First-principles data

[MACE-MPA-0 (machine-learned potential)] tetragonal Co₂AgPd₂Si₅ in P4mm, #99 (remark: doubtful: it relaxed to a cell whose proportions differ from the given one's by over 8%): mean atomic volume = 13.2 A^3/atom
[GGA-PBE] Au3In2 in P-3m1, +1% uniaxial strain along [11-20]: density of states N(E) averaged over approximately EF ± 0.2 eV = 0.295 states/eV per atom, total energy per atom referenced to zero strain = 0.073 meV atom⁻¹, tension-positive uniaxial stress = 0.034 GPa
[GGA-PBE] rocksalt zirconium mononitride, biaxially strained by +3% in the (001) plane: theoretical density = 6.866 g/cm^3, average nearest-neighbor distance = 2.271 Å, shortest center-to-vertex distance in the Zr coordination polyhedron = 2.271 Å, longest Zr–neighbour distance in the first coordination sphere = 2.367 Å, (001) out-of-plane strain = -1.174 % [measured: unstrained ZrN (NaCl type, Fm-3m): density 7.349 g/cm³ (X-ray density)]
[r²SCAN] hexagonal InGaS₂ in P6̄m2, #187: harmonic average of the effective mass of holes over crystal directions = 0.410 m_e
[PBE+D3(BJ)] hexagonal Ba₂CuSe₃ in P6̄, #174: mean atomic volume = 38.7 A^3/atom
[GFN1-xTB (tight binding)] monoclinic In₄PAs₃ in Pc, #7: largest normal-mode wavenumber at the simulation cell's Brillouin-zone center = 329.3 cm⁻¹, E − E(Pmm2 ordering) = 0.045 meV atom⁻¹
[GGA-PBEsol] orthorhombic TiSiC₂ in Pmm2, #25: density of states N(E) averaged over approximately EF ± 0.2 eV = 0.392 states/eV per atom, mean Fermi velocity ⟨vF⟩ = 4.738 10⁵ m/s
[GGA-PBE] Sc2InN3 in P-3m1: effective mass of electrons = 0.52 m_e
[optB88-vdW] orthorhombic ScVB₄ in Pmmm, #47 (remark: doubtful: it includes the strain energy of another functional's geometry): enthalpy of formation = -0.86 eV atom⁻¹
[HSE] monoclinic platinum diphosphide (PtP₂) in C2/c, #15, at the lattice parameters of NiP₂ (remark: doubtful): computed smallest direct gap = 0.574 eV
[rev-vdW-DF2] 4H-gallium(II) selenide: effective mass of electrons = 0.10 m_e [measured: GaSe (phase not stated): electron mass 0.17 m_e (in the basal plane, direct-gap conduction band minimum)]
[PBE+D3(BJ)] monoclinic WMoS₄ in Pm, #6 (remark: without LO-TO splitting): ω_max(Γ) = 452 cm⁻¹
[vdW-DF] CdAs2O6 in P-31m: C33 = 145.0 GPa, C44 = 41.13 GPa, ν_VRH = 0.292, longitudinal wave velocity of the polycrystalline aggregate = 6.051 km s⁻¹, vt (polycrystal) = 3.280 km s⁻¹, elastic Debye temperature θD = 472.3 K
[PET-OMat-S (machine-learned potential)] orthorhombic TaNb₃As₂Sb₂ in Pmm2, #25: enthalpy of formation = -0.32 eV atom⁻¹
[r²SCAN] Heusler ScPd₂In in Fm3̄m, #225: density of states N(E) averaged over approximately EF ± 0.2 eV = 0.477 states/eV per atom, mean Fermi velocity ⟨vF⟩ = 6.829 10⁵ m/s
[GGA-PBE] nickel(II) oxide (NiO), atomically thin sheet, in-plane εxx = εyy = -1%: average nearest-neighbor distance = 1.896 Å, thickness t measured between outermost atomic centres = 0.000 Å, shortest center-to-vertex distance in the O coordination polyhedron = 1.896 Å, longest O–neighbour distance in the first coordination sphere = 1.896 Å
[GGA-PBEsol] cubic nickel monosilicide (NiSi) in Fm3̄m, #225: mean atomic volume = 12.9 A^3/atom [measured: NiSi (Pnma): volume 12.10 Å³/atom (diffraction)]
[GGA-PBE] monoclinic Cu₂BiSbS₄ in P2₁/m, #11, +2.4% uniaxial deformation along [010]: mean atomic volume = 22.1 A^3/atom
[WC] Pb2ZnO3 in C2/m, on the lattice of Sn2ZnO3: computed band gap Eg = 1.23 eV
[GGA-PBE] orthorhombic WTiO₄ in Cmmm, #65: density of states N(E) averaged over approximately EF ± 0.2 eV = 0.593 states/eV per atom, shear modulus (VRH average) = 105.5 GPa, VRH Young's modulus = 275.7 GPa
[r²SCAN] B2 TiRu: mean atomic volume = 14.5 A^3/atom [measured: volume 14.42 Å³/atom (diffraction)]
[PBE+D3(BJ)] trigonal MoReS₃Se in P3m1, #156, biaxially strained by +1.5% in the (0001) plane: density of states N(E) averaged over approximately EF ± 0.2 eV = 0.480 states/eV per atom, total energy per atom referenced to zero strain = 4.189 meV atom⁻¹, mean in-plane stress (negative in compression) = 2.601 GPa
[rev-vdW-DF2] rhombohedral PtSiCSn in R3m, #160: density of states N(E) averaged over approximately EF ± 0.2 eV = 0.314 states/eV per atom
[r²SCAN] tetragonal InNiO₃ in P4mm, #99, at the lattice parameters of BiNiO₃: density of states N(E) averaged over approximately EF ± 0.2 eV = 0.358 states/eV per atom